First-principles data

zinc-blende GaSb (F-43m), -1% biaxial strain in the (001) plane / PBEsol / mean atomic volume 28 Å3/atom
NaZn2BO3F2 (R-3c), at 5 GPa / r2SCAN / mean atomic volume 11 Å3/atom
rhombohedral RuNiSi4 (#166) / r2SCAN / mean atomic volume 14 Å3/atom
orthorhombic NbZr3C2Ge2 (#35) / r2SCAN / mean atomic volume 20 Å3/atom
rhombohedral Cd4HgTe5 (#160), (0001) biaxial strain, ε = -1.6% / Stillinger-Weber (force field) / mean atomic volume 33 Å3/atom
cubic CoNiCuGa (#216) / PBEsol / mean atomic volume 11 Å3/atom
orthorhombic InBr (#63), ε_[100] = +1%, uniaxial / rev-vdW-DF2 / mean atomic volume 32 Å3/atom [measured: unstrained InBr (Cmcm): volume 32.67 Å³/atom (diffraction)]
monoclinic ZrTi3Si4 (#6), (100) biaxial strain, ε = -1.2% / PBE / mean atomic volume 15 Å3/atom
shandite-type Rh3Pb2Se2, at 8 GPa / SevenNet-0 (machine-learned potential) / mean atomic volume 19 Å3/atom
orthorhombic In2AlP2Sb (#44), (001) biaxial strain, ε = -2% / MACE-MPA-0 (machine-learned potential) / mean atomic volume 27 Å3/atom
Ru3Pt (Pm-3m) / rev-vdW-DF2 / mean atomic volume 14 Å3/atom
tetragonal SrCaZr2O6 (#123) / r²SCAN+rVV10 / mean atomic volume 14 Å3/atom
trigonal TiTa2Nb3N6 (#156), (0001) biaxial strain, ε = +1.6% / PBEsol / mean atomic volume 11 Å3/atom
monoclinic Co3Pd2Ni3 (#6) / MACE-MPA-0 (machine-learned potential) / mean atomic volume 12 Å3/atom
orthorhombic Hg2Sn2S2TeSe (#25) / MACE-MPA-0 (machine-learned potential) / mean atomic volume 27 Å3/atom
rhombohedral Fe2Co2Ni (#160), ε_[11-20] = -1.5%, uniaxial / PBEsol / mean atomic volume 11 Å3/atom
AlSb (F-43m) / LDA / mean atomic volume 28 Å3/atom [measured: volume 28.86 Å³/atom (diffraction)]
filled skutterudite LaFe4Sb12, (111) biaxial strain, ε = +2.25% / MACE-MPA-0 (machine-learned potential) / mean atomic volume 23 Å3/atom
triclinic NiV2O6 / PET-OMat-S (machine-learned potential) / mean atomic volume 11 Å3/atom [measured: volume 10.88 Å³/atom (diffraction)]
orthorhombic HfMoNi (#74), (001) biaxial strain, ε = -0.5% / PBEsol / mean atomic volume 15 Å3/atom
orthorhombic WMo3Te8 (#44), ε_[100] = -2.25%, uniaxial / rev-vdW-DF2 / mean atomic volume 25 Å3/atom
rhombohedral BaCeO2F2 (#160) / PET-OMat-S (machine-learned potential) / mean atomic volume 17 Å3/atom
trigonal WMoS2Se2 (#156) / PBE+D3(BJ) / mean atomic volume 19 Å3/atom
HfTiSi2 (P21/m), +2% uniaxial strain along [010] / PET-OMat-S (machine-learned potential) / mean atomic volume 16 Å3/atom